BaSr3Te4 (Pm-3m); MS2; ΔHf: -1.9 eV per atom
Li1 Ni2 P2 (I4/mmm), biaxially strained by +1.5% in the (001) plane; DFT (PBEsol); cell volume per atom: 13 Å^3/atom; vs experimental value: unstrained Li1 Ni2 P2 (I4/mmm): volume = 13.04 Å³/atom (diffraction)